intermetallic LuZrHgGa$_{2}$ (No. 65) was studied in PBE, where its calculated E$_{g}$ equals 0.00 eV. Within r2SCAN, frohbergite (FeTe$_{2}$) is found to have a calculated E$_{g}$ of 0.43 eV. Measurements on FeTe2 (Pnnm) find a band gap of 0.92 eV (marcasite, polycrystal, thermal gap, from data above 600 K). PdSeCl (No. 12) (start: r²SCAN) was studied in GW (G0W0@r2SCAN), where its calculated E$_{g}$ equals 1.34 eV. Within r2SCAN+U+rVV10, NiMnF6 (R-3) is found to have a calculated E$_{g}$ of 2.76 eV. Within r2SCAN, the lithium manganese silver phosphide Li$_{2}$MnAgP$_{2}$ (No. 115) is found to have a calculated E$_{g}$ of 0.00 eV. Within HSE06, Rb2MnTe2 (Ibam) is found to have a calculated E$_{g}$ of 3.05 eV. the rubidium lutetium oxide RbLuO$_{2}$ (No. 166) was studied in HSE06, where its calculated E$_{g}$ equals 5.03 eV. the magnesium aluminum sulfide MgAl$_{2}$S$_{4}$ (No. 166) was studied in r2SCAN+rVV10, where its calculated E$_{g}$ equals 2.45 eV. Measurements on MgAl2S4 (Pnma) find a band gap of 4.33 eV (single crystal, 13 K, optical absorption). Within r2SCAN+U+rVV10, Mn$_{2}$Ge$_{3}$O$_{8}$ (No. 166) is found to have a calculated E$_{g}$ of 2.04 eV. TaF5 (I4/mmm) was studied in HSE06, where its calculated E$_{g}$ equals 7.08 eV. the lutetium hafnium tantalum oxide LuHfTaO$_{6}$ (No. 8) was studied in HSE06, where its calculated E$_{g}$ equals 5.05 eV. pyrite-type PtAs$_{2}$ was studied in HSE06 with spin-orbit coupling, where its calculated E$_{g}$ equals 0.69 eV. In experiments on it, the band gap is 0.5 eV (ceramic, thermal gap, approximate, resistivity vs temperature).